Simulation summary

lanthanum palladium copper antimonide La2PdCuSb4 in P-4m2; PBEsol; mean density of states in a window of roughly ±0.2 eV centred on EF: 0.438 states/eV per atom
Sc2MoN2O2 in P-6m2, on the lattice of Y2MoN2O2; PBEsol; mean density of states in a window of roughly ±0.2 eV centred on EF: 0.268 states/eV per atom
Hf3S4Se2 in Cm, +1% biaxial strain in the (010) plane; HSE06@PBE; computed minimum direct energy gap: 1.743 eV
SrCaPI in Pmm2; PBE+D3(BJ) (remark: without LO-TO splitting); highest phonon wavenumber at q = 0 (without LO–TO splitting): 302 1/cm
cubic BaFeO3 in Pm-3m, -0.5% biaxial strain in the (001) plane; PBE; atomic volume: 12 Å3/atom [observed: unstrained BaFeO3 (R3m): volume 13.08 Å³/atom (293 K, diffraction)]
TiSe2 in P-3m1, on the lattice of SnSe2; LDA (remark: doubtful); mean density of states in a window of roughly ±0.2 eV centred on EF: 0.368 states/eV per atom
rhombohedral BTO, -4.5% uniaxial strain along [0001], other dimensions held; rigid-ion Morse (force field) (remark: doubtful); energy difference ΔE with respect to the unstrained lattice: 29.59 meV per atom; uniaxial tensile stress (negative in compression): -17.04 GPa
intermetallic Co2Cu3Al in Fd-3m; PBE; largest on-site spin moment: 0.740 μ_B
magnesium zinc oxide MgZn2O3 in Imm2, -1.6% biaxial strain in the (001) plane; PBEsol; atomic volume: 12 Å3/atom
tausonite (STO), -1% uniaxial strain along [110]; r2SCAN+rVV10; CBM effective mass: 0.59 m_0 [observed: SrTiO3 (Pm-3m): electron mass 1.5 mₑ (a cyclotron mass, at a low temperature, by quantum oscillations, on electron-doped single crystals)]
intermetallic Y2PtZn in P4/mmm, -0.5% biaxial strain in the (001) plane; PBE; lowest zone-centre optic mode frequency (negative when imaginary): 82.99 1/cm
GaSbSeTe2, two-dimensional structure; HSE06@PBE (remark: doubtful); CBM depth below vacuum: 4.4 eV
barium tin iodide Ba3SnI8 in P3m1; MACE-MPA-0 (machine-learned potential) (remark: doubtful: it includes the strain energy of another functional's geometry); enthalpy of formation: -1.6 eV atom⁻¹
ordered Mg0.5Zn0.5O in P-6m2; PBEsol; lowest zone-centre optic mode frequency (negative when imaginary): 197.2 1/cm; orientationally averaged electronic relative permittivity εr,∞: 3.918; zero-frequency electronic refractive index (directional average): 1.979
rock-salt CsF in Fm-3m; PBEsol (remark: without LO-TO splitting); highest phonon wavenumber at q = 0 (without LO–TO splitting): 119 1/cm [observed: CsF (Fm-3m): highest zone-centre phonon 127 cm⁻¹ (film, far-infrared transmission)]
hafnium niobium titanium oxide Hf2NbTiO8 in P-4m2; MACE-MPA-0 (machine-learned potential) (remark: without LO-TO splitting); highest phonon wavenumber at q = 0 (without LO–TO splitting): 679 1/cm